Calculated properties

When CoMoGe$_{2}$ (P2$_{1}$) (+2% uniaxial strain parallel to [010]) is calculated with PBEsol, the lattice constant a is 4.791 Å, the lattice constant b is 4.807 Å, the lattice constant c is 4.807 Å, the density is 9.004 g/cm³, the mean distance to the nearest neighbour is 2.411 Å and the shortest distance from Co to its first shell of neighbours is 2.361 Å.

We ran PBE on Co$_{2}$PtNiP$_{2}$ (P$\bar{6}$2m) and found that its lattice constant a is 6.146 Å, its lattice constant c is 6.602 Å, its density is 10.00 g/cm³ and its mean distance to the nearest neighbour is 2.269 Å.

When Ti5SnN6 (C2/m) is calculated with PBE, the lattice constant a is 15.86 Å, the lattice constant b is 3.050 Å, the lattice constant c is 5.396 Å, the density is 5.980 g/cm³, the mean distance to the nearest neighbour is 2.133 Å and the β of the conventional cell is 109.8 °.

We ran r2SCAN on ScRuGa2 (Fm-3m) and found that its lattice constant a is 6.252 Å, its density is 7.758 g/cm³ and its mean distance to the nearest neighbour is 2.707 Å.

When Cu$_{2}$ScGaO$_{4}$ (P$\bar{3}$m1) is calculated with PBE, the lattice constant a is 3.131 Å, the lattice constant c is 11.51 Å, the density is 5.196 g/cm³ and the mean distance to the nearest neighbour is 1.908 Å.

We ran PBEsol on Te$_{2}$Se$_{7}$ (P1) (under 0.5 GPa pressure) and found that its lattice constant a is 6.653 Å, its lattice constant b is 6.682 Å, its lattice constant c is 6.726 Å, its density is 5.922 g/cm³, its mean distance to the nearest neighbour is 2.516 Å and its shortest distance from Se to its first shell of neighbours is 2.471 Å.

We ran PBEsol on BaMnSb$_{2}$ (I4/mmm) (-0.75% uniaxial strain parallel to [001]) and found that its lattice constant a is 4.396 Å, its lattice constant c is 23.73 Å, its density is 6.310 g/cm³, its mean distance to the nearest neighbour is 2.998 Å, its shortest distance from Sb to its first shell of neighbours is 2.683 Å and its longest distance from Sb to its first shell of neighbours is 3.109 Å. As measured, unstrained BaMnSb2 (I4/mmm) has a = 4.53, c = 24.34 Å (diffraction).

When TaNb$_{5}$Sb$_{6}$ (Cm) is calculated with r2SCAN, the lattice constant a is 12.81 Å, the lattice constant b is 3.718 Å, the lattice constant c is 11.20 Å, the density is 8.959 g/cm³, the mean distance to the nearest neighbour is 2.794 Å and the β of the conventional cell is 107.0 °.

We ran PBE on L12 PdFe3 (Pm-3m) (no spin) and found that its lattice constant a is 3.584 Å, its density is 9.883 g/cm³ and its mean distance to the nearest neighbour is 2.534 Å. In experiments on PdFe3 (Pm-3m), a = 3.818 Å (diffraction).

We ran rev-vdW-DF2 on LiAuReCl6 (R3) and found that its lattice constant a is 6.377 Å, its lattice constant c is 17.20 Å, its density is 4.956 g/cm³ and its mean distance to the nearest neighbour is 2.397 Å.

When TaNi3GeSi3 (Pm) (-0.75% biaxial strain in the (001) plane) is calculated with PBEsol, the lattice constant a is 5.619 Å, the lattice constant b is 2.879 Å, the lattice constant c is 6.482 Å, the density is 8.139 g/cm³, the mean distance to the nearest neighbour is 2.349 Å and the shortest distance from Ge to its first shell of neighbours is 2.442 Å.

We ran PBE on RuCo$_{3}$Si$_{4}$ (R3) ((0001) in-plane biaxial strain of +1.5%) and found that its lattice constant a is 6.478 Å, its lattice constant c is 7.779 Å, its density is 6.876 g/cm³, its mean distance to the nearest neighbour is 2.326 Å, its shortest distance from Ru to its first shell of neighbours is 2.365 Å and its longest distance from Ru to its first shell of neighbours is 2.834 Å.

We ran PBE on ErNiPb (Pnma) and found that its lattice constant a is 7.112 Å, its lattice constant b is 4.529 Å and its lattice constant c is 7.802 Å.

When ordered TiGa$_{0.25}$Al$_{0.75}$ (Cmmm) is calculated with r2SCAN, the lattice constant a is 5.607 Å, the lattice constant b is 11.22 Å, the lattice constant c is 4.039 Å, the density is 4.470 g/cm³ and the mean distance to the nearest neighbour is 2.801 Å.

When Mg$_{3}$Se$_{2}$S (Cmc2$_{1}$) ((010) in-plane biaxial strain of +1.5%) is calculated with PBEsol, the lattice constant a is 12.66 Å, the lattice constant b is 7.073 Å, the lattice constant c is 6.753 Å, the density is 2.888 g/cm³, the mean distance to the nearest neighbour is 2.496 Å and the shortest distance from S to its first shell of neighbours is 2.455 Å.

When TiTaAl$_{6}$ (P4/mmm) is calculated with PBE, the lattice constant a is 3.848 Å, the lattice constant c is 8.611 Å, the density is 5.089 g/cm³ and the mean distance to the nearest neighbour is 2.721 Å.